Calculated properties

Compound & Space group & Theory & Result & observed \\
\hline
SnSi$_3$CGe$_3$ & Pmm2, #25 & HSE & enthalpy of formation 0.2 eV per atom & - \\
RhTa & P4/mmm, #123 & PBEsol+DMFT & largest long-lived d-shell local moment in the paramagnetic state 0.037 μB; largest instantaneous d-shell magnetic moment 1.253 μB; effective mass enhancement 1.035 & - \\
alpha-Sn & Fd$\bar{3}$m, #227 & PBEsol+D3(BJ) & cell volume per atom 34 Å3/atom & volume 34.19 Å³/atom (diffraction) \\
MoScN$_3$ & Cmcm, #63 & GGA-PBEsol & calculated density 5.125 g/cm^3; average nearest-neighbor distance ⟨d$_{NN}$⟩ 1.920 angstrom; cell length a 3.308 angstrom; lattice parameter b 12.50 angstrom; unit-cell edge length c 5.733 angstrom; average of the 5 shortest interatomic distances from the Sc site 2.258 angstrom & - \\